First-principles data

Task: estimate the GGA-PBEsol result for TiZr3O8 [P-4m2].
Answer: lattice parameter a 3.537 Å, lattice constant c 10.32 Å, mass per unit volume 5.781 g/cc, mean NN distance 2.031 Å, minimum first-shell distance around O 1.987 Å and d_max from O to its first coordination shell 2.050 Å

Q: What does GGA-PBEsol give for moissanite-6H (SiC) (uniaxial [0001] strain of +3%)?
A: The lattice parameter a is 3.076 Å, the lattice constant c is 15.60 Å, the mass per unit volume is 3.124 g/cc, the mean NN distance is 1.896 Å, the minimum first-shell distance around C is 1.895 Å and the d_max from C to its first coordination shell is 1.942 Å.
Experiment gives unstrained SiC (6H, P63mc) a = 3.08, c = 15.12 Å (298 K). Experiment gives unstrained SiC (α (6H), P63mc) a density of 3.2 g/cm³.

Q: What does r²SCAN give for Zn6K2O7 [P42/mnm]?
A: The lattice parameter a is 10.85 Å, the lattice constant c is 3.326 Å, the mass per unit volume is 4.944 g/cc and the mean NN distance is 2.039 Å.

Q: What does GGA-PBE give for MnTb2Ge2 [C2/m]?
A: The lattice parameter a is 10.91 Å, the b-axis lattice constant is 4.262 Å, the lattice constant c is 10.23 Å and the β (conventional cell) is 118.0 deg.

Q: What does GGA-PBEsol give for CdMnSeTe [Cm]?
A: The lattice parameter a is 7.400 Å, the b-axis lattice constant is 4.347 Å, the lattice constant c is 7.528 Å, the mass per unit volume is 5.426 g/cc, the mean NN distance is 2.556 Å and the β (conventional cell) is 109.1 deg.

Task: estimate the GGA-PBE result for alpha-GaPO4 [P3121] (+2.4% biaxial strain in the (0001) plane).
Answer: lattice parameter a 5.130 Å, lattice constant c 11.12 Å, mass per unit volume 3.239 g/cc, mean NN distance 1.597 Å, minimum first-shell distance around P 1.547 Å and d_max from P to its first coordination shell 1.548 Å
Experiment gives unstrained GaPO4 (trigonal, P3121) a density of 3.567 g/cm³. Experiment gives unstrained GaPO4 (α-quartz homeotype, P3121) a = 4.901, c = 11.048 Å (single crystal, 298 K).

Q: What does GGA-PBEsol give for HfZrTi2Si4 [Pm]?
A: The lattice parameter a is 5.119 Å, the b-axis lattice constant is 3.697 Å, the lattice constant c is 6.703 Å, the mass per unit volume is 6.254 g/cc, the mean NN distance is 2.522 Å and the β (conventional cell) is 90.10 deg.

Q: What does GGA-PBE give for CaMg2Sb2 [P-3m1] (-1.2% uniaxial strain along [1-100])?
A: The lattice parameter a is 4.651 Å, the lattice constant c is 7.603 Å, the mass per unit volume is 3.843 g/cc, the mean NN distance is 2.935 Å, the minimum first-shell distance around Sb is 2.854 Å and the d_max from Sb to its first coordination shell is 3.280 Å.
Experiment gives unstrained CaMg2Sb2 (Al2CaSi2 type, P-3m1) a = 4.66, c = 7.58 Å (X-ray diffraction) and a density of 3.95 g/cm³ (direct density measurement).

Task: estimate the GGA-PBEsol result for monoclinic NbAlO4 [C2/m].
Answer: lattice parameter a 12.15 Å, b-axis lattice constant 3.765 Å, lattice constant c 6.471 Å, mass per unit volume 4.333 g/cc, mean NN distance 1.861 Å and β (conventional cell) 107.8 deg
In experiments on it, a = 12.156, b = 3.735, c = 6.489 Å (X-ray powder diffraction, on the paper's own axes).

Q: What does GGA-PBE give for ZrCoGa4 [Cmcm]?
A: The lattice parameter a is 3.988 Å, the b-axis lattice constant is 14.97 Å and the lattice constant c is 6.463 Å.

Task: estimate the GGA-PBE result for LiSiNO [Pca21] (uniaxial [010] strain of -3.6%).
Answer: lattice parameter a 5.270 Å, b-axis lattice constant 6.180 Å, lattice constant c 4.813 Å, mass per unit volume 2.756 g/cc, mean NN distance 1.713 Å and minimum first-shell distance around N 1.765 Å
When LiSiNO (Pca21) is measured, a = 5.199, b = 6.389, c = 4.74 Å (on the paper's own axes).

Task: estimate the rev-vdW-DF2 result for Tl2GeCl3I3 [R3m].
Answer: lattice parameter a 7.603 Å, lattice constant c 17.54 Å, mass per unit volume 5.495 g/cc, mean NN distance 2.737 Å, minimum first-shell distance around Ge 2.335 Å and d_max from Ge to its first coordination shell 2.335 Å

Q: What does GGA-PBE give for Ga2InB3N6 [P3m1] (at 1.5 GPa)?
A: The lattice parameter a is 2.949 Å, the lattice constant c is 14.87 Å, the mass per unit volume is 5.497 g/cc, the mean NN distance is 1.689 Å, the minimum first-shell distance around In is 2.043 Å and the d_max from In to its first coordination shell is 2.113 Å.

Q: What does GGA-PBE give for A-site-ordered Mn2LaBaO6 (nonmagnetic calculation)?
A: The lattice parameter a is 3.938 Å, the lattice constant c is 7.518 Å, the mass per unit volume is 6.867 g/cc and the mean NN distance is 2.080 Å.

Task: estimate the GGA-PBE result for CoMnY3 [Pnnm].
Answer: lattice parameter a 9.224 Å, b-axis lattice constant 12.05 Å and lattice constant c 4.211 Å

Task: estimate the rev-vdW-DF2 result for Ge4SSe2Te [Pm] (uniaxial [100] strain of -2%).
Answer: lattice parameter a 4.374 Å, b-axis lattice constant 3.951 Å, lattice constant c 11.16 Å, mass per unit volume 5.235 g/cc, mean NN distance 2.554 Å and minimum first-shell distance around S 2.402 Å

Task: estimate the r²SCAN result for Y2PTe2S [P-3m1] (at 4 GPa).
Answer: lattice parameter a 3.851 Å, lattice constant c 10.92 Å, mass per unit volume 5.875 g/cc, mean NN distance 2.762 Å, minimum first-shell distance around P 2.845 Å and d_max from P to its first coordination shell 2.845 Å

Task: estimate the GGA-PBEsol result for cubic double perovskite InAgCs2Br6 (at 1.5 GPa).
Answer: lattice parameter a 10.75 Å, mass per unit volume 5.170 g/cc and mean NN distance 2.896 Å
When InAgCs2Br6 (cubic double perovskite, Fm-3m) at ambient pressure is measured, a = 11 Å (powder, XRD).

Task: estimate the GGA-PBEsol result for a freestanding sheet of As (in-plane uniaxial ε = +1%, ⊥ shortest lattice translation).
Answer: lattice parameter a 3.714 Å, b-axis lattice constant 4.409 Å, mean NN distance 2.455 Å, thickness between the outermost atoms 2.398 Å, minimum first-shell distance around As 2.455 Å and d_max from As to its first coordination shell 2.504 Å

Task: estimate the GGA-PBE result for Ca5Ni2Cd [I4/mcm].
Answer: lattice parameter a 7.700 Å and lattice constant c 14.84 Å

Task: estimate the GGA-PBEsol result for In2Ni3Pd [P-6m2] (ε_biax = -1% in the (0001) plane).
Answer: lattice parameter a 4.994 Å, lattice constant c 4.334 Å, mass per unit volume 9.085 g/cc, mean NN distance 2.518 Å, minimum first-shell distance around In 2.497 Å and d_max from In to its first coordination shell 2.883 Å

Task: estimate the r²SCAN result for Ga3AlAs3Sb [Cm].
Answer: lattice parameter a 13.58 Å, b-axis lattice constant 4.095 Å, lattice constant c 7.093 Å, mass per unit volume 4.980 g/cc, mean NN distance 2.476 Å and β (conventional cell) 100.0 deg

Task: estimate the GGA-PBEsol result for Ga2InAs3 [P3m1].
Answer: lattice parameter a 4.105 Å, lattice constant c 10.09 Å, mass per unit volume 5.401 g/cc and mean NN distance 2.479 Å

Q: What does GGA-PBEsol give for Al7GaAs8 [C2/m] (uniaxial [100] strain of -2.25%)?
A: The lattice parameter a is 11.63 Å, the b-axis lattice constant is 7.566 Å, the lattice constant c is 6.542 Å, the mass per unit volume is 4.949 g/cc, the mean NN distance is 2.613 Å and the minimum first-shell distance around Al is 2.605 Å.